Within HSE06@PBE, a (010) slab of Ga$_2$InP$_3$ (space group Imm2, No. 44) (slab thickness = 17.7 Å) is found to have an ionization potential (IP) of 5.7 eV.

A 2D sheet of 10H-plumbous iodide (space group P3m1, No. 156) (layer count 3) was studied in PBEsol, where its ionization potential (IP) equals 6.3 eV.

Within PBEsol, the (10-10) surface of ZrSiC2 (space group P63mc) (8.5 Å film) is found to have an ionization potential (IP) of 3.2 eV.

Experimentally, Bi2Te3 (R-3m) has an ionisation energy of 5.3 eV (photoemission threshold). A 2D sheet of rhombohedral dibismuth tritelluride (space group R$\bar{3}$m, No. 166) (1 layer thick) was studied in r²SCAN+rVV10, where its ionization potential (IP) equals 5.6 eV.

A 2D sheet of boron nitride (BN) (space group P$\bar{6}$m2, No. 187) (layer count 2) was studied in HSE03 (remark: doubtful), where its ionization potential (IP) equals 6.5 eV.

A thin (11$\bar{2}$0)-oriented layer of lithium gallium ditelluride (LiGaTe$_2$) (about 11 Å thick, orientation given in the ordered crystal's axes, with selenium in place of the outermost tellurium) was studied in r²SCAN, where its ionization potential (IP) equals 5.4 eV.

The (010) surface of Cd2ZnSTe2 (space group Cm) (6.6 Å film) was studied in LDA, where its ionization potential (IP) equals 5.7 eV.

Within PBEsol, a (100) slab of zirconium titanate (ZrTiO$_4$) (space group I$\bar{4}$m2, No. 119) (slab thickness = 3.9 Å) is found to have an ionization potential (IP) of 7.2 eV.

Within PBE, a (010) slab of Ga$_3$PSb$_2$ (space group Imm2, No. 44) (slab thickness = 18.7 Å) is found to have an ionization potential (IP) of 4.4 eV.

Within PBEsol, the (110) surface of HfSiO4 (space group I41/amd) (11.7 Å film) is found to have an ionization potential (IP) of 7.9 eV.

Within PBE, a substitutional aluminum impurity at the tin site in a sheet of GeS$_2$Sn (25% Al-doped) (remark: doubtful) is found to have an ionization potential (IP) of 4.5 eV.

Experimentally, GeSe (orthorhombic layered, Pnma) has an ionisation energy of 5.48 eV (XPS). Within HSE06@PBE, a 2D sheet of rhombohedral germanium(II) selenide (layer count 2) (remark: doubtful) is found to have an ionization potential (IP) of 4.8 eV.

Measurements on ZnTe (phase not stated) find an ionisation energy of 5.76 eV (photothreshold). Within BLYP, a (11$\bar{2}$0) slab of wurtzite zinc telluride (slab thickness = 8.6 Å) is found to have an ionization potential (IP) of 5.0 eV.

Within PBE, the (010) surface of GeSiO4 (space group Cmmm) (9.2 Å film) is found to have an ionization potential (IP) of 7.5 eV.

Within PBEsol, a (100) slab of GaInSb$_2$ (space group Pmn2$_1$, No. 31) (slab thickness = 6.7 Å) is found to have an ionization potential (IP) of 4.7 eV.

Within RPBE, a thin (10$\bar{1}$0)-oriented layer of cadmium(II) selenide (CdSe) (≈15-Å-thick layer) is found to have an ionization potential (IP) of 5.6 eV.

Within HSEsol, a 2D sheet of HfPtSSe$_3$ (space group Cm, No. 8) (1 layer thick) (remark: doubtful) is found to have an ionization potential (IP) of 6.0 eV.

The (010) surface of ZnTiO3 (space group Pna21) (10.2 Å film) was studied in PBE+U, where its ionization potential (IP) equals 6.6 eV.

Experimentally, SiO2 (amorphous) has an ionisation energy of 9.4 eV. Within PBEsol, a (0001) slab of low quartz (silicon(IV) oxide) (slab thickness = 10.9 Å) is found to have an ionization potential (IP) of 8.4 eV.

A (001) slab of zinc tungsten oxide (ZnWO$_4$) (space group P2/c, No. 13) (slab thickness = 10.0 Å) was studied in PBE, where its ionization potential (IP) equals 7.7 eV.

Within LDA, a 2D sheet of ordered Al₀.₂₅Ga₀.₇₅Te₀.₅Se₀.₂₅S₀.₂₅ (remark: doubtful) is found to have an ionization potential (IP) of 5.1 eV.

A (010) slab of ditantalum pentoxide (Ta$_2$O$_5$) (space group Pmmn, No. 59) (slab thickness = 13.1 Å) was studied in PBE, where its ionization potential (IP) equals 5.6 eV.

Within PBEsol, the (010) surface of LiAgTa2Te6 (space group C2/m) (5.5 Å film) is found to have an ionization potential (IP) of 4.8 eV.

Within PBE, a (001) slab of Ge$_4$Si (space group C2/m, No. 12) (5.5 Å film with H-terminated surfaces) is found to have an ionization potential (IP) of 5.2 eV.

Experiment gives CdS (P63mc) an ionisation energy of 7.26 eV (photoemission). A (10$\bar{1}$0) slab of greenockite (cadmium monosulfide) (slab thickness = 7.1 Å) was studied in HSE06@PBE, where its ionization potential (IP) equals 6.6 eV.

In the lab, SnO (P4/nmm) shows an ionisation energy of 4.65 eV (film, p-type, measured in air, photoelectron spectroscopy in air). Within rev-vdW-DF2, a 2D sheet of α-tin(II) oxide (space group P4/nmm, No. 129) (layer count 2) is found to have an ionization potential (IP) of 4.8 eV.

A (110) slab of CuN$_3$Si$_2$ (space group Cmc2$_1$, No. 36) (slab thickness = 4.7 Å) was studied in HSE06, where its ionization potential (IP) equals 6.4 eV.

Within PBE+D3(BJ), a 2D sheet of Bi$_2$SeTe$_2$ (space group R3m, No. 160) (1 layer thick) (remark: doubtful) is found to have an ionization potential (IP) of 5.8 eV.

Within LDA, a 2D sheet of dithallium oxide (Tl$_2$O) (space group R$\bar{3}$m, No. 166) (1 layer thick) is found to have an ionization potential (IP) of 5.1 eV.

Within LDA, a (110) film of ZrSiO4 (about 9 Å thick, with Se for the outermost O) is found to have an ionization potential (IP) of 5.6 eV.

Within PBE, the (11-20) surface of NaLuS2 (space group R-3m) (7.7 Å film) is found to have an ionization potential (IP) of 4.8 eV.

A sheet of Al4TeSeSO was studied in PBEsol (remark: doubtful), where its ionization potential (IP) equals 4.5 eV.